formula	space group	system	functional	volume per atom [Å3/atom]	experiment
Cr3Au5	Cmmm	-	r2SCAN+rVV10	16.4	-
Ca2CdAs2	Cmc21	-	r2SCAN+rVV10	25.1	volume 25.44 Å³/atom (296 K, diffraction)
MnSi2	P4/mmm	no spin	DFT-r2SCAN	12.8	-
MoW7Zn16O32	C2, monoclinic	-	r2SCAN+U	13.4	-
CaNi2Si	P63/mmc	-	r2SCAN+rVV10	16.5	volume 17.16 Å³/atom (diffraction)
VIn24As7O56	C2, monoclinic	-	DFT-r2SCAN	11.5	-
Ta3O6N	Cm, monoclinic	-	r2SCAN+rVV10	13.7	-
InSc2Te	P6_3/mmc, hexagonal	-	DFT-r2SCAN	25.5	-